First-principles data

Hg2SeTe (Pmn21), (010) surface, 9.0 Å film by SevenNet-0 (machine-learned potential) → surface energy 0.0 J/m²
Mg4La3 (I4/mmm) by r²SCAN-L (remark: doubtful: it includes the strain energy of another functional's geometry) → formation energy -0.1 eV per atom
ordered Mg₂In₂.₅Ga₀.₅ (P4/mmm, No. 123), substitutional Cd on the Ga site, on 1 of 4 sublattice sites by MGGAC → density of states within about 0.4 eV of the Fermi level 0.352 states/eV per atom
Cd5Zn3Se8 (Cm), neutral Cd vacancy (site 4 of 5), 32-atom cell by r2SCAN meta-GGA → calculated widest gap near the Fermi level 1.323 eV, calculated gap between filled and empty levels 0.000 eV
Pt₂Pd₈Bi (P1̄, No. 2), neutral vacant Pt site, supercell of 33 atoms by r2SCAN meta-GGA → mean outward shift of the defect site's first shell of neighbours -0.037 Å, largest shift of a host atom 0.126 Å
BaMg₅Ga₂ (Immm, No. 71), neutral vacant Ba site, relative to the pure elements, supercell of 32 atoms by r2SCAN meta-GGA → formation energy 3.1 eV
HgZn₂Se₂Te (P3m1, No. 156), (112̄0) slab, 4.2 Å thin film by DFT (PBEsol) → ionization energy 5.5 eV
Sr₃ZrFe₂O₉ (P3̄m1, No. 164) by r2SCAN meta-GGA → lattice constant a 5.554 Å, lattice constant c 6.831 Å
PtPdTeSe₃ (Pc, No. 7), (010) slab, 12.0 Å thin film by HSE06 hybrid DFT → calculated band gap 0.0 eV
ordered AlP₀.₅As₀.₅ (Pca2₁, No. 29) by mTASK → calculated smallest direct gap 2.050 eV
BaCoS₂O₈ (C2/m, No. 12) by PBEsol+SOC → magnetic moment 0.2 μB per atom
FeSb₂O₆ (P4₂/mnm, No. 136), (100) slab, 9.4 Å thin film by DFT-LDA (remark: doubtful) → spin polarisation near the Fermi level -67.02 %
Nb₂Se (C2/m, No. 12) by MS0 → calculated band gap 0.0 eV
SrP₃ (C2/m, No. 12) by N12-SX → calculated band gap 0.4 eV
SrV2O6 (C2/m), (010) surface, 5.4 Å film by r2SCAN meta-GGA → surface energy 0.6 J/m²
Li2MnF5 (C2/c), neutral Li interstitial, 32-atom cell by r²SCAN+rVV10 → calculated gap between filled and empty levels 0.195 eV
zircon-type BiVO₄ by SevenNet-0 (machine-learned potential) → volume 15 Å³ per atom; vs experiment: volume 14.63 Å³/atom (diffraction)
NiAu2In (P4/mmm) by r2SCAN meta-GGA → density of states within about 0.4 eV of the Fermi level 0.449 states/eV per atom
Sb₂OS₂ (Cmc2₁, No. 36), (110) slab, 14.8 Å thin film by HSEsol → ionization energy 6.1 eV
CrCu8 (I4/mmm) by r²SCAN+rVV10 → density of states within about 0.2 eV of the Fermi level 0.328 states/eV per atom, spin polarisation near the Fermi level -6.31 %, largest spin moment on one atom 3.522 μB
WMoPt2 (P4/mmm), Ag substituting for Pt, 1 in 16 by DFT (PBEsol) → density of states within about 0.4 eV of the Fermi level 0.773 states/eV per atom
ordered Cd₀.₂₅Hg₀.₅Zn₀.₂₅Te (P4̄m2, No. 115), substitutional Sb on the Cd site, on 1 of 4 sublattice sites by HSE06 hybrid DFT → calculated widest gap near the Fermi level 0.546 eV, calculated gap between filled and empty levels 0.000 eV
ZrAgCu (P6̄m2, No. 187), substitutional Hf on the Zr site, on 1 of 12 sublattice sites by SG4 → density of states within about 0.4 eV of the Fermi level 0.651 states/eV per atom
ordered Mg₀.₅Cd₀.₂₅Hg₀.₂₅Te (P3m1, No. 156), (112̄0) slab, 6.9 Å thin film by r2SCAN meta-GGA → surface energy 0.3 J/m²
AlSnS₂ (I4/mcm, No. 140) by r2SCAN meta-GGA → formation energy -0.8 eV per atom
YSc₄AlN₆ (C2/m, No. 12), (100) slab, 9.5 Å thin film by HSE06 hybrid DFT (remark: doubtful: it includes the strain energy of another functional's geometry) → surface energy 2.7 J/m²
ZrPd₂Cu (I4/mmm, No. 139) by DFT (PBEsol) → lowest optical phonon at the zone centre (negative if imaginary) 140.5 cm⁻¹
SrCuF₄ (I4/mcm, No. 140), substitutional Cl on the F site, on 1 of 16 sublattice sites by HSE06 hybrid DFT (remark: doubtful) → calculated widest gap near the Fermi level 4.630 eV
Sr₂Zn₄In₃Ge (C222, No. 21), substitutional Pb on the In site (4-fold site), on 1 of 9 sublattice sites by DFT (PBEsol) → density of states within about 0.4 eV of the Fermi level 0.369 states/eV per atom
CsRbLiCdF₆ (F4̄3m, No. 216) by SevenNet-0 (machine-learned potential) → shear modulus (Hill average) 8.41 GPa, Young's modulus (Hill average) 23.24 GPa, highest zone-centre vibration of the computed cell 329.3 cm⁻¹, Poisson's ratio (Hill average) 0.382, longitudinal speed of sound in a polycrystal 3.142 km/s, transverse speed of sound in a polycrystal 1.371 km/s
AuInBi (C2/m, No. 12) by OFR2 → calculated band gap 0.0 eV
La4SOSe4 (Amm2) by HSE06 hybrid DFT → median energy of the optical transitions 5.705 eV